Simulation summary

Calculations on the (100) tetragonal Ni3Fe surface [P4/nmm, no. 129] (d_slab = 7.3 Å) with DFT (PBEsol) yield a net magnetic moment μ of 1.17 μB per atom.

Calculations on Yb3GdCu8 [P-4m2] with r2SCAN meta-GGA (remark: 4f moments left out) yield a net magnetic moment μ of 0.63 μB per atom.

Calculations on the (100) PbFCl-type HoSF surface (d_slab = 5.6 Å) with r2SCAN meta-GGA (remark: doubtful: the cell isn't fully relaxed) yield a net magnetic moment μ of 1.33 μB per atom.

Calculations on the (110) monoclinic IrCo7Ni2 surface [C2/m, no. 12] (d_slab = 9.8 Å) with DFT (PBEsol) yield a net magnetic moment μ of 1.37 μB per atom.

With optB86b-vdW, we obtain for orthorhombic CrGa2Sb2 [Ibam, no. 72] a net magnetic moment μ of 0.39 μB per atom.

Calculations on tetragonal Fe8N [I4/mmm, no. 139] with DFT (PBEsol) yield a net magnetic moment μ of 2.03 μB per atom. Experimentally, Fe8N (I4/mmm) has a saturation moment per atom of 2.7 μB (apparent average per Fe atom).

Calculations on Mn4Fe4Co [I4/mmm] with DFT (PBEsol) yield a net magnetic moment μ of 1.56 μB per atom.

Calculations on monoclinic Er2Si2O7 [C2/m, no. 12] with DFT (PBEsol) yield a net magnetic moment μ of 0.55 μB per atom.

Calculations on Ca4Mg2CoRh3 [C2] with HSE06 hybrid DFT yield a net magnetic moment μ of 0.18 μB per atom.

With HSE03, we obtain for the (100) surface of MnZn2N3 [Cmc21] (14.1 Å film) (remark: not the ground state) a net magnetic moment μ of 0.33 μB per atom.

With r2SCAN+rVV10, we obtain for a 2D sheet of monoclinic Ti2ZrMoTe8 [P2/m, no. 10] (2-layer slab) (remark: not the ground state) a net magnetic moment μ of 0.19 μB per atom.

With DFT (PBEsol), we obtain for the (110) surface of CoPdNi2 [P4/mmm] (5.4 Å film) a net magnetic moment μ of 0.90 μB per atom.

With DFT (PBEsol), we obtain for the (001) orthorhombic TlFeBr3 surface [Pnma, no. 62] (d_slab = 15.1 Å) a net magnetic moment μ of 0.80 μB per atom.

With r2SCAN meta-GGA, we obtain for orthorhombic NbWCo6 [Pmm2, no. 25] a net magnetic moment μ of 0.76 μB per atom.

Calculations on the (110) tetragonal LaTa2Fe3 surface [P4/mmm, no. 123] (d_slab = 8.6 Å) with AM05 yield a net magnetic moment μ of 0.41 μB per atom.

Calculations on L10 FeNi with r2SCAN meta-GGA yield a net magnetic moment μ of 1.78 μB per atom. Measurements on Fe0.5Ni0.5 (alloy, Fm-3m) find a saturation moment per atom of 1.69 μB (experimental value quoted from Swartzendruber et al.).

Calculations on the (11-20) surface of RuNi3Cu2 [P3m1] (3.8 Å film) with HSE06 hybrid DFT yield a net magnetic moment μ of 0.72 μB per atom.

With HSEsol, we obtain for the (010) orthorhombic Ca2VO4 surface [Pbam, no. 55] (d_slab = 4.6 Å) a net magnetic moment μ of 0.14 μB per atom.

Calculations on the (10-10) hexagonal Ta2Fe3Ga surface [P63/mmc, no. 194] (d_slab = 12.5 Å) with r2SCAN+rVV10 yield a net magnetic moment μ of 1.02 μB per atom.

Calculations on the (001) surface of V2Pd5 [C2/c] (10.5 Å film) with r2SCAN meta-GGA yield a net magnetic moment μ of 0.56 μB per atom.

With r2SCAN+rVV10, we obtain for tetragonal Fe2Ni3Cu [P4/mmm, no. 123] a net magnetic moment μ of 1.25 μB per atom.

With HSE06 hybrid DFT, we obtain for tetragonal FePd2Cu [P4/mmm, no. 123] a net magnetic moment μ of 0.97 μB per atom.

With PBEsol+SOC, we obtain for a 2D sheet of monoclinic MnSnSe4 [P2/m, no. 10] (2-layer slab) a net magnetic moment μ of 0.48 μB per atom.

Calculations on the (010) orthorhombic Hf2TiIrO8 surface [Cmm2, no. 35] (d_slab = 10.1 Å) with r2SCAN meta-GGA yield a net magnetic moment μ of 0.08 μB per atom.

Calculations on tetragonal Ir3RhCo4Al8 [P4/mmm, no. 123] with r2SCAN meta-GGA (remark: doubtful) yield a net magnetic moment μ of 0.06 μB per atom.

With HSE06 hybrid DFT, we obtain for the (10-10) trigonal CrFe3Sb4 surface [P-3m1, no. 164] (d_slab = 3.4 Å) a net magnetic moment μ of 1.57 μB per atom.

Calculations on a (001) surface slab of AgSnMnTe3 (around 9 Å in thickness, indices relative to the ordered structure's axes) with DFT-LDA yield a net magnetic moment μ of 0.67 μB per atom.

With DFT (PBEsol), we obtain for cubic Pb2CrReO6 [Fm-3m, no. 225] (remark: doubtful) a net magnetic moment μ of 0.10 μB per atom.

Calculations on a (010) film of Ti3V2C5 (about 8 Å thick, with Cr for the outermost Ti) with MVS yield a net magnetic moment μ of 0.23 μB per atom.

Calculations on the (10-10) trigonal FeCo5 surface [P-3m1, no. 164] (d_slab = 13.6 Å) with r2SCAN meta-GGA (remark: doubtful: the cells may differ in a second way, such as a distortion that only some of them made, so their differences needn't come from the stated change) yield a net magnetic moment μ of 1.90 μB per atom.

With r2SCAN meta-GGA, we obtain for rhombohedral MgZnPbMnO6 [R3, no. 146] a net magnetic moment μ of 0.30 μB per atom.

Calculations on a (100) surface slab of MnAl (about 8 Å thick, orientation given in the ordered crystal's axes, with gallium in place of the outermost aluminum) with r2SCAN meta-GGA yield a net magnetic moment μ of 1.58 μB per atom.